DFT results

When the (11-20) face of AISe in No. 156 (thickness t = 8.6 Å) is calculated with GGA-PBEsol, the ionization potential is 5.54 eV. When the (11-20) face of Al$_5$As$_4$P in No. 160 (thickness t = 4.0 Å) is calculated with MS2, the ionization potential is 6.00 eV. When the (11-20) face of Ge$_3$SiSn$_2$ in No. 156 (6.3 Å layer with hydrogen surface passivation) is calculated with GGA-PBEsol, the ionization potential is 4.64 eV. We ran HSE06@PBE on the (111) face of dicalcium silicide in No. 225 (thickness t = 8.3 Å) and found that its ionization potential is 3.08 eV. When a free-standing 2D crystal of barium tin tetrafluoride in No. 129 (thickness of 2 layers) is calculated with SCAN, the ionization potential is 5.91 eV. When the (110) face of AlN$_5$Sc$_4$ in No. 87 (thickness t = 14.7 Å) is calculated with GGA-PBEsol, the ionization potential is 3.52 eV. When a free-standing 2D crystal of PtS$_4$Se$_4$Sn$_2$Zr is calculated with GGA-PBEsol, the ionization potential is 5.88 eV. When a free-standing 2D crystal of Mo$_2$S$_5$Te$_3$W$_2$ in No. 8 (thickness of 2 layers) is calculated with PBE+D3(BJ) (remark: doubtful), the ionization potential is 4.67 eV. We ran GGA-PBE on the (11-20) face of HgSe$_2$Zn in No. 156 (thickness t = 6.2 Å) and found that its ionization potential is 5.66 eV. When the (11-20) face of As$_3$GaIn$_2$ in No. 156 (thickness t = 8.4 Å) is calculated with r²SCAN, the ionization potential is 5.17 eV. When a free-standing 2D crystal of MoTe$_4$W in No. 51 (thickness of 3 layers) is calculated with LDA, the ionization potential is 4.99 eV. When a (0001) film of In2O3 (about 10 Å thick, with Sc for the outermost In) is calculated with GGA-PBEsol, the ionization potential is 6.76 eV. We ran GGA-PBE on the (010) face of C$_2$GeSi$_2$Sn in No. 8 (thickness t = 6.9 Å) and found that its ionization potential is 4.65 eV. We ran HSE06@PBE on the (110) face of AsGa$_2$P in No. 26 (thickness t = 3.4 Å) and found that its ionization potential is 5.89 eV. We ran LDA on the (10-10) face of Al$_3$InN$_6$Sc$_2$ in No. 157 (thickness t = 14.8 Å) and found that its ionization potential is 4.58 eV. We ran revTPSS on the (100) face of MgO$_2$Zn in No. 59 (thickness t = 6.1 Å) (remark: doubtful: the cells may differ in a second way, such as a distortion that only some of them made, so their differences needn't come from the stated change) and found that its ionization potential is 4.41 eV. We ran HSE on the (110) face of magnesium monoxide in No. 225 (thickness t = 6.0 Å) and found that its ionization potential is 5.64 eV. Measurements on MgO (Fm-3m) find an ionisation energy of 6.7 eV (MIES). We ran PBE+D3(BJ) on a free-standing 2D crystal of BiCdClO$_2$ in No. 11 (thickness of 2 layers) and found that its ionization potential is 7.07 eV. When a free-standing 2D crystal of bismuth(III) iodide in No. 162 (thickness of 2 layers) is calculated with PBE+D3(BJ), the ionization potential is 6.37 eV. Experiment gives BiI3 (R-3) an ionisation energy of 6 eV (film, ultraviolet photoelectron spectroscopy). When the (010) surface of Mg2ZnO3 in Immm (6.3 Å film) is calculated with GGA-PBEsol, the ionization potential is 5.03 eV. We ran GGA-PBE on the (110) face of zinc-blende aluminum monophosphide in No. 216 (thickness t = 3.9 Å) and found that its ionization potential is 6.05 eV. We ran PW91 on a sheet of PbSe in Cmcm (1 layer) and found that its ionization potential is 4.48 eV. When the (100) face of La$_4$N$_2$S$_3$ in No. 58 (thickness t = 13.6 Å) is calculated with r²SCAN+D3(BJ), the ionization potential is 3.02 eV. We ran LDA on a free-standing 2D crystal of skippenite (Bi$_2$Se$_2$Te) in No. 166 (thickness of 3 layers) and found that its ionization potential is 5.67 eV. When the (010) face of Hg$_2$Mg$_2$Te$_5$Zn in No. 8 (thickness t = 9.0 Å) is calculated with r²SCAN, the ionization potential is 5.57 eV. When the (11-20) face of Al$_3$As$_5$Ga$_2$ in No. 8 (thickness t = 6.0 Å) is calculated with HSE, the ionization potential is 5.68 eV. We ran GGA-PBE on the (10-10) face of PbSSe$_2$Sn$_2$ in No. 164 (thickness t = 7.3 Å) and found that its ionization potential is 4.87 eV. When a free-standing 2D crystal of Ge$_2$SeTe is calculated with r²SCAN, the ionization potential is 4.44 eV. We ran r²SCAN+D3(BJ) on a sheet of monoclinic As2Se3 in P21/c (3 layers) and found that its ionization potential is 5.56 eV. When the (001) face of lithium metagallate in No. 141 (thickness t = 6.4 Å) is calculated with LDA, the ionization potential is 5.95 eV. We ran LDA on a free-standing 2D crystal of Mo$_2$S$_2$SeTe in No. 8 (thickness of 2 layers) (remark: doubtful) and found that its ionization potential is 4.14 eV. We ran HSE06@PBE on the (110) face of dipotassium sodium aluminum hexafluoride in No. 225 (thickness t = 11.5 Å) and found that its ionization potential is 9.27 eV.